PBE predicts that a 2D slab of TiSe2 (titanium selenide) (at the lattice parameters of SnSe2) has an electron affinity (EA) of 5.4 eV.

LDA gives anti-Ruddlesden-Popper Sr4Sb2O a theoretical energy band gap of 0.9 eV.

PBEsol gives WTi3O8 [Cm] a formation energy of -3.0 eV per atom.

As measured, CaCo2O4 (Pnma) has a = 8.789, b = 2.901, c = 10.282 Å (powder X-ray diffraction, on the paper's own axes). r²SCAN predicts that CaCo2O4 [Pnma] has a unit-cell parameter a of 8.780 Å, a unit-cell edge length b of 2.905 Å, a lattice parameter c of 10.26 Å, a ρ_calc of 5.630 g/cm3, an average nearest-neighbor distance of 1.971 Å and a shortest Ca–X distance (X in the first shell) of 2.322 Å.

In the lab, CdTe (F-43m) shows a volume of 34.01 Å³/atom (diffraction). PET-OMat-S+D3(BJ) (machine-learned potential) gives zinc-blende CdTe a V/N of 35 Å³ per atom.

PBE+D3(BJ) predicts that SbVAs2Cl2 [P3m1] has an electronic density of states near the Fermi level (within about 0.2 eV) of 0.488 states/eV per atom, a spin polarization ratio near the Fermi energy of -27.18 % and a maximum atom-resolved spin moment of 0.600 μB.

GFN1-xTB (tight binding) predicts that trigonal MoW2S4Se2 [P3m1] has a conduction-band effective mass of 0.83 mₑ.

SevenNet-0 (machine-learned potential) predicts that monoclinic MoW2GeSi5 [Cm] (+3% axial strain in the [001] direction) has an E(ε) − E(0) of 5.225 meV per atom and a uniaxial stress (+ tensile, − compressive) of 3.929 GPa.